First-principles data

Within HSE06, a neutral Pb monovacancy (VPb) (site 1 of 2) in Pb2HfTiO6 (Cm) (30-atom cell, from the pure elements) (remark: doubtful: it includes the strain energy of another functional's geometry) is found to have a defect formation enthalpy ΔHf of 5.52 eV. Within r2SCAN+rVV10, Sn4AsTe7 (P-3m1) is found to have a near-Fermi-level density of states (DOS, window half-width ≈ 0.4 eV) of 0.418 states/eV per atom. Within r2SCAN+D3(BJ)+SOC, a TaIrZn2(1 0 0) slab (I-4m2) (8.3 Å film) is found to have a work function of 4.73 eV. Within PBEsol, boron nitride (F-43m) is found to have a volume of 5.9 Å^3/atom. As measured, it has a volume of 5.91 Å³/atom (diffraction). Within r2SCAN+SOC, a Mo6Ag(0 1 0) slab (Fmmm) (10.9 Å film) is found to have a near-Fermi-level density of states (DOS, window half-width ≈ 0.2 eV) of 0.689 states/eV per atom. Within HSE03+SOC, a TiNbMo(11-20) slab (P3m1) (6.7 Å film) (remark: doubtful: it includes the strain energy of another functional's geometry) is found to have a surface energy of 2.48 J/m^2. Within TM, Pt2Cu4Al9 (R3) is found to have a near-Fermi-level density of states (DOS, window half-width ≈ 0.4 eV) of 0.237 states/eV per atom. Within PBEsol, WMnRh6 (P4/mmm) is found to have a near-Fermi-level density of states (DOS, window half-width ≈ 0.4 eV) of 0.848 states/eV per atom, a spin polarization around the Fermi energy of 27.99 % and a highest spin magnetic moment among all atomic sites of 3.276 μB. a Co2Pd(10-10) slab (P-62m) (7.8 Å film) was studied in HSE06, where its calculated Eg equals 0.00 eV. Within HSE06, a Nb-for-Hf substitution (NbHf) in HfIrAl5 (P4/mmm) (1 in 4) is found to have a substitution energy E_sub of 0.64 eV. Within PBEsol+DMFT, V substituting for Cr in CrWN2 (Cm) (1 in 8) is found to have a largest long-lived d-shell local moment in the paramagnetic state of 2.514 μB and a max. d-shell μ_inst of 2.867 μB. A neutral Rh monovacancy (VRh) (6-fold site) in Ba3Rh7B2 (C2/m) (36-atom cell, from the pure elements) was studied in r2SCAN, where its defect formation enthalpy ΔHf equals 1.27 eV. The (010) surface of Cu2CdSiS3Se (Cm) (7.7 Å film) was studied in r2SCAN+D3(BJ)-ATM, where its electron affinity χ equals 3.94 eV. Ge3Si3C8 (R3m) was studied in HSE06, where its calculated width of the largest electronic gap close to EF equals 1.471 eV and its calculated energy gap between occupied and unoccupied states equals 1.471 eV. a Pb4SSe2Te(0 0 1) slab (C2/m) (7.1 Å film) was studied in HSE06@PBE (remark: doubtful: the cell's symmetry or starting geometry may have kept it from a lower structure), where its E_vac − E_VBM equals 5.50 eV. A Sb-for-Se substitution (SbSe) (next to 1 Si and 1 Sn) in SnGe2SiSe8 (P2) (1 in 16) was studied in LDA, where its net μ_spin per cell equals 0.994 μB and its highest spin magnetic moment among all atomic sites equals 0.262 μB. Ca4Au6In2Al7Ga (I-42m) was studied in PET-OMat-S (machine-learned potential), where its polycrystalline transverse sound velocity equals 1.747 km/s and its Debye temperature from elastic wave velocities equals 211.5 K. Ti4CuZn (P4/mmm) was studied in MACE-MPA-0 (machine-learned potential) (remark: without LO-TO splitting), where its highest Γ-point phonon frequency equals 260 cm^-1. A neutral Rb vacancy in Rb2SrCdAs2 (P-4m2) (24-atom cell) was studied in r2SCAN, where its mean outward relaxation of the nearest neighbours around the defect equals -0.043 Å and its maximum host-atom displacement Δr_max equals 0.171 Å. a Ba2RhPdGa(1 0 0) slab (P4/nmm) (8.9 Å film) was studied in r2SCAN, where its average nearest-neighbor distance ⟨dNN⟩ equals 2.768 Å, its vertical distance between the film's topmost and bottommost nuclei equals 7.027 Å and its minimum nearest-neighbour distance equals 2.400 Å. Within rVV10, a Sb-for-vanadium substitution (Sb_V) (site 1 of 2) in TaWV2S8 (Pmm2) (1 in 4) is found to have a near-Fermi-level density of states (DOS, window half-width ≈ 0.4 eV) of 0.475 states/eV per atom, a spin polarization around the Fermi energy of -7.75 % and a highest spin magnetic moment among all atomic sites of 0.767 μB. a V10Mo(0 0 1) slab (C2/m) (5.6 Å film) was studied in HSE06, where its near-Fermi-level density of states (DOS, window half-width ≈ 0.2 eV) equals 0.607 states/eV per atom. A neutral Ga-on-Rh antisite defect (GaRh) in Sc3RuRh2Ga3 (P-62m) (27-atom cell, from the pure elements) was studied in PBEsol, where its defect formation enthalpy ΔHf equals 0.41 eV. Sc12ZrAl3 (P4/mmm) was studied in rMS-RPBEl, where its near-Fermi-level density of states (DOS, window half-width ≈ 0.4 eV) equals 1.271 states/eV per atom.